DFT results

According to PET-MAD-S 1.6 (machine-learned potential), Cd1 Pb3 Se2 Te2 (space group R3m, No. 160) (same cell size and shape as Hg<sub>3</sub>CdSe<sub>2</sub>Te<sub>2</sub>) has a lowest optical phonon at the zone centre (negative if imaginary) of -40.93 cm⁻¹. At the DFT-r2SCAN level, Al2 As1 N2 P2 Sb3 (space group Cm, No. 8) (same cell size and shape as In<sub>3</sub>Al<sub>2</sub>AsN<sub>2</sub>P<sub>2</sub>) shows a density of states within about 0.2 eV of the Fermi level of 0.249 states/eV per atom. According to MACE-MPA-0 (machine-learned potential), YCuAl5 (space group P4/mmm) (remark: without LO-TO splitting) has a highest zone-center phonon frequency of 318 cm-1. At the SevenNet-0 (machine-learned potential) level, Cd6TiO8 (space group Fm-3m) shows a formation energy of -1.4 eV/atom. According to PET-OMat-S+D3(BJ) (machine-learned potential), Bi1 Mo1 N3 (space group Pmc2<sub>1</sub>, No. 26) (same cell size and shape as YMoN<sub>3</sub>) (remark: without LO-TO splitting) has a highest zone-center phonon frequency of 890 cm-1. According to DFT-r2SCAN, Al3 B1 P4 (space group P6<sub>3</sub>mc, No. 186) has a volume of 18 Å³/atom. At the mBJ level, Cd1 P1 Rb1 (space group P4/nmm, No. 129) shows a hole mass (harmonic mean over directions) of 0.665 m_e. At the evGW0@r²SCAN level, Cd8 Se1 Te7 (space group P-42m, No. 111) shows a calculated band gap of 1.7 eV. At the WC level, C3 Nb5 Ta1 (space group R3, No. 146) shows a density of states within about 0.2 eV of the Fermi level of 0.391 states/eV per atom. At the DFT-PBEsol level, LiAg2Al (space group Fm-3m) (on the lattice of YAg2Al) shows a phonon-limited resistivity at 300 K of 20 μΩ cm. At the HISS level, Ag1 Au1 In2 O4 (space group P-6m2, No. 187) (at 4 GPa) shows a volume of 14 Å³/atom. At the DFT-r2SCAN level, Na2AlGaSe4 (space group I-4) shows a static dielectric constant of 8. According to optB88-vdW, zinc-blende GaN (space group F-43m, No. 216) (remark: doubtful: it includes the strain energy of another functional's geometry) has a formation energy of -0.5 eV/atom. When GaN (P63mc) is measured, the formation enthalpy is -160 kJ/mol. According to DD-PBE0, Li1 Lu1 Se1 Te1 (space group P3m1, No. 156) has a calculated band gap of 2.5 eV. At the DFT-PBEsol level, Sr2NiAuP2 (space group P-6m2) shows a density of states within about 0.2 eV of the Fermi level of 0.419 states/eV per atom, a shear modulus (Hill average) of 40.36 GPa, a Young's modulus (Hill average) of 103.5 GPa, an elastic constant C11 of 162.1 GPa, an elastic constant C12 of 80.11 GPa and an elastic constant C13 of 38.72 GPa. At the DFT-HSE06 level, Ir1 Mg1 Pb1 Sc1 (space group F-43m, No. 216) shows a calculated band gap of 0.4 eV. At the TM level, Pt4SiP (space group R-3m) (on the lattice of Rh4SiP) shows a density of states within about 0.2 eV of the Fermi level of 0.745 states/eV per atom. According to DFT-HSE06, Al1 Cd1 Y1 (space group P6<sub>3</sub>/mmc, No. 194) has a density of states within about 0.2 eV of the Fermi level of 0.452 states/eV per atom, a shear modulus (Hill average) of 50.47 GPa, a Young's modulus (Hill average) of 121.2 GPa, an elastic constant C11 of 150.2 GPa, an elastic constant C12 of 37.83 GPa and an elastic constant C13 of 39.42 GPa. At the DFT-r2SCAN level, Si (space group Ia-3, No. 206) (at 2 GPa) (remark: without LO-TO splitting) shows a highest zone-center phonon frequency of 477 cm-1. Measurements on Si (Fd-3m) at ambient pressure find a highest zone-centre phonon of 520 cm⁻¹ (Raman scattering). According to DFT-r2SCAN, Ca2 Co3 La4 Ni1 (space group Cm, No. 8) has a volume of 27 Å³/atom. At the DFT-PBEsol level, AlGa3PAsSb2 (space group Pm) shows a shear modulus (Hill average) of 35.47 GPa, a Young's modulus (Hill average) of 89.38 GPa, a highest zone-centre vibration of the computed cell of 378.7 cm⁻¹, an energy of mixing from Ga4PAsSb2 and Al4PAsSb2 in the Amm2 structure of 2.534 meV/atom, a Poisson's ratio (Hill average) of 0.260 and a Vickers hardness (empirical estimate) of 5.357 GPa. At the PET-OMAD-S (machine-learned potential) level, Cd1 Mg1 O2 (space group I-42d, No. 122) shows a shear modulus (Hill average) of 30.65 GPa, a Young's modulus (Hill average) of 84.15 GPa, an elastic constant C11 of 134.2 GPa, an elastic constant C12 of 102.6 GPa, an elastic constant C13 of 98.55 GPa and an elastic constant C33 of 127.0 GPa. At the DFT (LDA) level, HgSc4Sb4S (space group R3m) shows a calculated smallest direct gap of 0.527 eV. At the DFT-HSE06 level, Au1 Cs1 F6 (space group R-3m, No. 166) (under biaxial strain of +1% in the (0001) plane) (remark: without LO-TO splitting) shows a highest zone-center phonon frequency of 640 cm-1. Measurements on unstrained Au1 Cs1 F6 (R-3) find a highest zone-centre phonon of 640 cm⁻¹ (powder, infrared absorption).